Computed values

crystal & space group & system & expt. & method & remark & result \\
\hline
In$_2$N$_5$Sc$_2$Y & C2/m & - & - & r2SCAN meta-GGA & without LO-TO splitting & highest Γ-point phonon frequency 592 cm-1 \\
Al$_2$CaNi$_3$ & P6/mmm & under 2 GPa & - & DFT-LDA & without LO-TO splitting & highest Γ-point phonon frequency 417 cm-1 \\
TiHfZr2 & P4/mmm & on the lattice of ScHfZr2 & - & PBEsol+DMFT & - & largest persistent d-electron local moment in the paramagnet 0.312 Bohr magnetons; largest instantaneous d-shell moment m$_{inst}$ 1.665 Bohr magnetons; QP mass enhancement 1.105 \\
LaLuMgO$_6$Si & R3 & - & - & DFT (PBEsol) & - & highest Γ-point phonon frequency of the simulation cell 746.1 cm-1; E$_{mix}$ (ref. MgLa$_2$SiO$_6$ and MgLu$_2$SiO$_6$, both R-3) 20.06 meV atom⁻¹ \\
Zr2Se & Cmcm & - & Zr2Se (Pnnm): volume = 19.91 Å³/atom (diffraction) & PET-MAD-S 1.6 (machine-learned potential) & - & average volume per atom 22.1 A^3/atom \\
half-Heusler RuSbTa & - & uniaxially strained by +3.6% along [001] & - & PET-OMAD-S (machine-learned potential) & - & energy difference ΔE with respect to the unstrained lattice 12.24 meV atom⁻¹; uniaxial stress σ (positive in tension) 5.906 GPa \\
Mg$_4$O$_3$S$_5$ & R3 & - & - & DFT-LDA & doubtful: it includes the strain energy of another functional's geometry & E$_{mix}$ (ref. MgO$_2$ and MgS$_2$, both Pa-3) 12.80 meV atom⁻¹ \\
ordered Zn$_{0.75}$Cd$_{0.25}$S & Amm2 & - & Zn0.75Cd0.25S (alloy, P63mc): band gap = 3.2 eV (film, optical absorption) & HSE06 hybrid DFT & - & computed minimum direct band gap 2.922 eV \\